[PBEsol] β-Si3N4 in P63/m, started as P63/m: calculated electronic band gap = 4.1 eV [expt.: Si3N4 (amorphous): band gap 5.0 eV (298 K)]
[HSE06] trigonal PbCdTe2 in P3m1, pressure: 2 GPa: calculated electronic band gap = 0.8 eV
[revPBE+D3(BJ)] trigonal GaAl3N4 in P3m1: calculated electronic band gap = 3.4 eV [expt.: GaAl3N4 (alloy, P63mc): band gap 5.2 eV (film, doped, 295 K, photoluminescence)]
[RPBE] Ta2W2S5Se3 in Cm: calculated electronic band gap = 0.0 eV
[HSE06] hexagonal SiSn in P6_3mc: calculated electronic band gap = 0.7 eV
[PBEsol] arsenic(III) sulfide, isolated sheet: calculated electronic band gap = 1.9 eV
[PBE+rVV10L] rhombohedral AgYF2I2 in R3m: calculated electronic band gap = 0.9 eV
[rSCAN] Ba3WSe6 in Fm-3m: calculated electronic band gap = 0.0 eV